Simulation summary

When Fe2Pt3Co3 (space group Cmmm) (at 20 GPa) is calculated with DFT-LDA, the magnetic moment is 1.34 μB/atom.
We ran HSE06 hybrid DFT on orthorhombic CO6Sn2 (space group C222) and found that its calculated direct band gap is 3.563 eV.
When monoclinic Al3As6GaIn2 (space group Cm) ((010) plane strained biaxially by +2%) is calculated with DFT (PBE), the lattice parameter a is 18.47 Å, the length of lattice vector b is 4.113 Å, the lattice parameter c is 8.491 Å, the ρ_calc is 4.389 g/cm³, the average nearest-neighbour interatomic distance is 2.537 Å and the shortest Ga–X distance (X in the first shell) is 2.524 Å.
We ran DFT-LDA on a 2D slab of Se3TeVW and found that its magnetic moment is 0.00 μB/atom.
We ran DFT (PBEsol) on TiN (space group Fm-3m) (on the lattice of HfN) and found that its K0 is 109 GPa. Experiment gives unstrained TiN (Fm-3m) a bulk modulus of 282 GPa (powder, radial X-ray diffraction in a diamond-anvil cell at 54.7 degrees).
When tetragonal GeInSbSe4 (space group I-4m2) (cell parameters taken from GeBiSbSe4) is calculated with DFT-LDA, the average nearest-neighbour interatomic distance is 2.796 Å and the average distance from the In site to its 6 nearest neighbors is 2.820 Å.
We ran GW (G₀W₀@LDA) on monoclinic H2KNaS2 (space group Pm) ((001) plane strained biaxially by -1.5%) and found that its calculated direct band gap is 4.951 eV.
When tetragonal C2CdGaSc (space group P-4m2) is calculated with DFT (PBE) (remark: without LO-TO splitting), the highest optical phonon frequency at Γ is 432 cm⁻¹.
We ran DFT (PBE) on monoclinic GeNi2Pt2Si3 (space group Pm) ((001) plane strained biaxially by -1.6%) and found that its calculated E_gap is 0.00 eV.
When ThFe4Al8 (space group I4/mmm) is calculated with r2SCAN meta-GGA (remark: doubtful), the V/N is 15.0 A^3/atom.
When rhombohedral O3ScY (space group R3c) is calculated with DFT (PBE) (remark: doubtful), the orientationally averaged effective hole mass (harmonic average) is 3.056 m0.
We ran DFT (PBE) on monoclinic ordered Si0.5Sn0.5 (space group Cm) and found that its mean density of states in a window of roughly ±0.2 eV centred on EF is 0.054 states/eV per atom.
When B2 ClCs ((001) plane strained biaxially by +1.5%) is calculated with GW (G₀W₀@PBE), the calculated E_gap is 7.33 eV. In the lab, unstrained ClCs (Pm-3m) shows a band gap of 8.3 eV.
We ran r²SCAN+SOC on cubic Cs3P (space group Fm-3m) (P = 2 GPa) and found that its Poisson's ratio (Hill) is 0.380.
We ran DFT (PBEsol) on Ba2NdNbO6 (space group C2/m) and found that its maximum local spin moment is 2.789 μB.
We ran DFT (PBE) on tetragonal AuO6ScTi2 (space group I-42m) (remark: doubtful) and found that its orientationally averaged effective hole mass (harmonic average) is 1.178 m0.